According to MS-B86bl, ScAu2Al (110) (space group Fm-3m, cubic) (11.5 Å film) (remark: doubtful: it includes the strain energy of another functional's geometry) has a surface energy per unit area of 1.16 J m⁻².
According to DFT-HSE06, Sr_{Ca} in CaAg2Sn (space group Pmmn, orthorhombic) (1 in 8) (remark: doubtful: it relaxed to a cell whose proportions differ from the given one's by over 8%) has a near-Fermi-level density of states (DOS, window half-width ≈ 0.4 eV) of 0.210 states/eV per atom.
According to DFT (LDA), Nb2Ru (10-10) (space group P-3m1, trigonal) (15.6 Å film) has a calculated band gap of 0.00 eV.
According to DFT-PBEsol, GaAlNAs (space group Pmn21, orthorhombic) (remark: without LO-TO splitting) has a highest phonon wavenumber at q = 0 (without LO–TO splitting) of 607 cm-1.
At the HSEsol level, Hf2CoSn (100) (space group P21/m, monoclinic) (10.9 Å film) shows an E_vac − E_F of 4.39 eV.
At the WC level, La_{Ca} in CaIn2Ge2 (space group P-3m1, trigonal) (1 in 6) (remark: doubtful: it includes the strain energy of another functional's geometry) shows a substitutional energy of -0.33 eV.
According to mBEEF, a 2D sheet of HgBr2 (space group P-3m1, trigonal) (4 layers) has a calculated minimum direct band gap of 2.230 eV. When bulk HgBr2 (Cmc21) is measured, the optical gap is 3.6 eV (from a Tauc plot, at an unstated temperature, by diffuse reflectance).
At the HISS level, HfTaVC2 (space group R3m, rhombohedral) (remark: doubtful: the average over energy may be far from the value at the Fermi level itself, and can even change the other way) shows a near-Fermi-level density of states (DOS, window half-width ≈ 0.4 eV) of 0.322 states/eV per atom.
According to SevenNet-l3i5+D3(BJ) (machine-learned potential), Mg2Cu4Si2S2SbTe5 (space group P1, triclinic) (far pair) has a pair association energy (negative favors association) of -0.044 eV.
At the DFT-HSE06 level, Mg3ZrCu4 (10-10) (space group R-3m, rhombohedral) (6.4 Å film) (remark: doubtful: it includes the strain energy of another functional's geometry) shows a surface energy per unit area of 1.41 J m⁻².
At the N12 level, Sr_{Ta} in Ba2LaTaO6 (space group R-3, rhombohedral) (1 in 4) (remark: doubtful: it includes the strain energy of another functional's geometry) shows a substitutional energy of 9.08 eV.
According to mBJ, Sb_{Mg} in alpha-Mg2C3 (1 in 12) has a calculated largest energy gap near the Fermi level of 0.969 eV and a calculated E_gap (HOMO-LUMO) of 0.000 eV.
At the r2SCAN+D3(BJ) level, BaSc2HfO6 (space group Pmc21, orthorhombic) shows a ΔH_f of -3.64 eV/atom.
According to DFT-PBEsol, Ti substituting for Ag in alpha-AgGaO2 (space group R-3m) (1 in 7) (remark: doubtful: the moment doesn't fit the electron count, so bands are partly filled on this k-mesh) has a net spin magnetisation per cell of 2.251 Bohr magnetons and a max. atomic spin moment m_s of 1.251 Bohr magnetons.
According to PBEsol+SOC, the (110) surface of RuCoGa2 (space group Fm-3m) (4.1 Å film) has a total magnetic moment per atom of 0.45 μ_B/atom.
According to DFT-PBEsol, Y3AlInN5 (space group Imm2, orthorhombic) has a volume of 13.0 Å³/atom.
At the DFT-r2SCAN level, NbAu4Ag (110) (space group P4/mmm, tetragonal) (4.1 Å film) (remark: doubtful) shows a near-Fermi-level density of states (DOS, window half-width ≈ 0.2 eV) of 0.343 states/eV per atom.
At the DFT-HSE06 level, Ge2O3 (space group R-3, rhombohedral) shows an electron effective mass m* of 1.13 m_0.
According to AM05, the (100) surface of BaAgSF (space group P4/nmm) (4.2 Å film) has an EA of 2.46 eV.
According to DFT (LDA), NiSbAs (space group Pmn21, orthorhombic) has a bulk modulus of 122 GPa.
At the DFT-PBEsol level, the (11-20) surface of BaMnWO6 (space group P312) (7.6 Å film) shows an EA of 4.82 eV.
At the DFT-PBEsol level, Ta3Nb5 (space group P4/mmm, tetragonal) shows a volume of 17.6 Å³/atom.
According to PET-MAD-S 1.6 (machine-learned potential), Te substituting for As in BeGeAs2 (space group I-42d) (1 in 20) has a substitutional energy of 0.60 eV.
At the DFT-HSE06 level, SrGeTeO6 (11-20) (space group P312, trigonal) (7.6 Å film) shows a calculated minimum direct band gap of 3.483 eV.
At the DFT-r2SCAN level, the (100) surface of V2IrTe6 (space group C2/m) (9.6 Å film) shows a near-Fermi-level density of states (DOS, window half-width ≈ 0.2 eV) of 0.707 states/eV per atom, a spin polarization ratio near the Fermi energy of 37.28 % and a max. atomic spin moment m_s of 2.159 Bohr magnetons.
At the DFT-r2SCAN level, V9W (space group P21/m, monoclinic) shows a unit cell dimension a of 7.351 Å, a unit-cell parameter b of 4.237 Å, a c of 9.022 Å, a mass density of 7.896 g/cm^3, an average nearest-neighbor distance of 2.555 Å and a β angle of the conventional unit cell of 106.0 degrees.
According to mBEEF, post-perovskite CaSnO3 has a calculated minimum direct band gap of 3.458 eV.
At the HISS level, ScTa4Fe5 (101) (space group P4/mmm, tetragonal) (8.9 Å film) shows a near-Fermi-level density of states (DOS, window half-width ≈ 0.2 eV) of 0.374 states/eV per atom, a spin polarization ratio near the Fermi energy of 22.55 % and a max. atomic spin moment m_s of 2.990 Bohr magnetons.
According to DFT-HSE06, a (010) film of CdNiF4 (about 10 Å thick ({110} on the underlying tetragonal axes), with Br for the outermost F) has a max. atomic spin moment m_s of 1.798 Bohr magnetons.
According to r2SCAN+SOC, Ta2MoSi2 (100) (space group P4/mbm, tetragonal) (13.1 Å film) has an E_vac − E_F of 4.54 eV.
At the HISS level, SrCaRu4Ga10 (space group C2/m, monoclinic) shows a volume of 18.1 Å³/atom.
According to WC, SrNiGe2 (100) (space group Cmmm, orthorhombic) (6.2 Å film) has a near-Fermi-level density of states (DOS, window half-width ≈ 0.2 eV) of 0.574 states/eV per atom.